Calculated properties

DFT (r2SCAN) predicts that LiNbO3-type GaFeO3 (space group R3c) (remark: not the ground state) has a net moment of 1.00 μB per atom. In the lab, GaFeO3 (orthorhombic Pc2_1n, Pna21) shows a saturation moment per atom of 0.09 μB (ceramic, 5 K, vibrating sample magnetometry).

HSEsol predicts that TiMn2NbO8 (space group Cmmm) (on the lattice of TiV2NbO8) has a net moment of 0.58 μB per atom.

DFT (PBEsol) gives RuRhCo6 (space group Pmm2) (+1.8% shear strain between [010] and [001]) a net moment of 1.10 μB per atom.

DFT (PBEsol) gives Ti3VO6 (space group R3) a net moment of 0.10 μB per atom.

DFT (r2SCAN) gives monoclinic Li3V2SbO6 (space group C2/m, #12) a net moment of 0.00 μB per atom.

WC+U predicts that rhombohedral KGdO2 (space group R-3m, #166) has a net moment of 1.75 μB per atom.

LAK gives tetragonal Fe2As (space group P4/nmm, #129) a net moment of 0.00 μB per atom.

RPBE predicts that orthorhombic PbCo2CO (space group Fmmm, #69) has a net moment of 0.05 μB per atom.

hybrid DFT (HSE06) gives tetragonal CaCrF4 (space group I4/mcm, #140) (spins alternating (101) planes) a net moment of 0.00 μB per atom.

DFT (PBEsol) predicts that hexagonal MnFeAs (space group P-62m, #189) has a net moment of 1.40 μB per atom.

revPBE predicts that trigonal MnFePtNi (space group P3m1, #156) (remark: doubtful) has a net moment of 0.08 μB per atom.

DFT (LDA) predicts that hexagonal TiReS2Te2 (space group P-6m2, #187) has a net moment of 0.02 μB per atom.